Simulation summary

Within r²SCAN+D3(BJ), C4H8N2O2Te (space group #2) is found to have a m_h* (harmonic average over directions) of 2.209 m₀.
Sc2Ru3Co (space group #166) (+1% uniaxial strain parallel to [0001]) was studied in HSE, where its net magnetic moment μ equals 0.12 Bohr magnetons per atom.
Within r²SCAN+rVV10, Hf2FeCu3Al2 (space group #156) is found to have a volume per atom of 14.7 Å3/atom.
Au6In2Bi (space group #12) was studied in GGA-PBEsol, where its DOS near E_F (about ±0.2 eV) equals 0.359 states/eV per atom.
Nb2Mo5Co (space group #47) was studied in HSE, where its E_form equals -0.07 eV/atom.
Within PET-OMat-S (machine-learned potential), V4CrSe4 (space group I4/m) is found to have a volume per atom of 16.8 Å3/atom.
SrPbH2O2ClBr (space group #156) was studied in HSE, where its computed energy gap equals 4.10 eV.
LuPt3Ge (space group P4mm) was studied in GGA-PBEsol, where its bulk modulus K equals 137 GPa.
Within PET-OMat-S (machine-learned potential), Ta5C3P2 (space group #166) (-3% uniaxial strain parallel to [0001]) is found to have a volume per atom of 13.0 Å3/atom.
Within r²SCAN, HfNb3Si2Ge2 (space group #6) is found to have a volumetric mass density of 8.335 g cm⁻³, a mean nearest-neighbor separation of 2.548 Å, an a of 5.108 Å, a lattice parameter b of 3.749 Å, a cell length c of 6.852 Å and a β (conventional cell) of 90.51 deg.
Within BEEF-vdW, Co5Pb (space group #65) is found to have a net magnetic moment μ of 1.18 Bohr magnetons per atom.
ScTi2Cr3 (space group #123) was studied in MS-B86bl (remark: not the ground state), where its DOS near E_F (about ±0.2 eV) equals 0.927 states/eV per atom, its near-E_F spin polarization equals -76.02 % and its max. atomic spin moment m_s equals 2.358 μ_B.
Within HSE06+D3(BJ), α-tetrathiafulvalene (C6H4S4) (at 1 gigapascals) (remark: doubtful) is found to have an electron effective mass m* of 1.20 m₀.
Li3AgSc4Se8 (space group #164) was studied in DFT-LDA (remark: doubtful: it includes the strain energy of another functional's geometry), where its E_form equals -1.50 eV/atom.
Within r²SCAN, AlNi (space group C2/m) (+3% biaxial strain in the (001) plane) is found to have a DOS near E_F (about ±0.2 eV) of 0.428 states/eV per atom, an elastic strain energy of 21.13 meV/atom and a mean in-plane normal stress in the tension-positive convention of 8.602 GPa.
Within r²SCAN, Sc4AsSb2Bi (space group #10) is found to have a shortest As–neighbor distance in the first coordination shell of 2.820 Å and a d_max from As to its first coordination shell of 2.831 Å.
C14H4S12 (space group P-1) (at 6 GPa) was studied in rVV10 (remark: doubtful: it relaxed to a cell whose proportions differ from the given one's by over 8%), where its volume per atom equals 12.5 Å3/atom. As measured, C14H4S12 (P-1) at ambient pressure has a volume of 15.67 Å³/atom (292 K, diffraction).
Fe3Cd2B2 (space group #65) was studied in MACE-MPA-0 (machine-learned potential), where its E_form equals 0.01 eV/atom.
ZnAl4As4Se (space group #160) was studied in MACE-MPA-0 (machine-learned potential) (remark: without LO-TO splitting), where its highest Γ-point phonon frequency equals 350 cm^-1.
Within HSE, Bi4Ti3O12 (space group I4/mmm) (at 2.5 GPa) is found to have an imaginary refractive index (589 nm) of 0.000.
KIrF6 (space group R-3m) was studied in GGA-PBEsol, where its max. atomic spin moment m_s equals 1.228 μ_B.
HfZr7C4N (space group #160) was studied in MACE-MPA-0 (machine-learned potential), where its c44 equals 80.63 GPa, its Poisson's ratio (Voigt–Reuss–Hill average) equals 0.253, its longitudinal acoustic velocity (polycrystalline average) equals 6.250 km s⁻¹, its transverse sound velocity v_t of the polycrystalline aggregate equals 3.592 km s⁻¹ and its elastic-constant Debye temperature T_D equals 474.8 K.
C4Cl3CoO4Pb (space group #146) was studied in HSE06+D3, where its computed lowest direct bandgap equals 3.547 eV.
Ba2CdZnO2S2 (space group P3m1) was studied in r²SCAN+rVV10, where its volume per atom equals 22.4 Å3/atom.
Within DFT-LDA, Mo2S2SeTe (space group #11) is found to have a DOS near E_F (about ±0.4 eV) of 0.317 states/eV per atom.
Within GLLB-SC, AlGa3O6 (space group R3) (+3% biaxial strain in the (0001) plane, other dimensions held) is found to have an electron effective mass m* of 0.30 m₀.
Within r²SCAN, Mg2ZrTaN4 (space group Cmmm) is found to have a volumetric mass density of 7.327 g cm⁻³ and a mean nearest-neighbor separation of 2.147 Å.
GePbC2 (space group #156) was studied in TPSS, where its computed energy gap equals 0.00 eV.
K2MgBr2Cl2 (space group I4/mmm) was studied in GGA-PBEsol, where its m_h* (harmonic average over directions) equals 1.697 m₀, its G_H equals 10.64 GPa, its Hill-averaged Young's modulus equals 27.50 GPa, its c11 equals 45.62 GPa and its c12 equals 11.97 GPa.
Within GAM, CsAg2OCl (space group #123) is found to have a volume per atom of 27.7 Å3/atom.
SnGaF5 (space group #71) was studied in r²SCAN, where its a equals 3.905 Å, its lattice parameter b equals 6.777 Å, its cell length c equals 8.336 Å, its volumetric mass density equals 4.266 g cm⁻³ and its mean nearest-neighbor separation equals 1.952 Å.
Cu4GeSb3 (space group #221) was studied in r²SCAN (remark: without LO-TO splitting), where its highest Γ-point phonon frequency equals 184 cm^-1.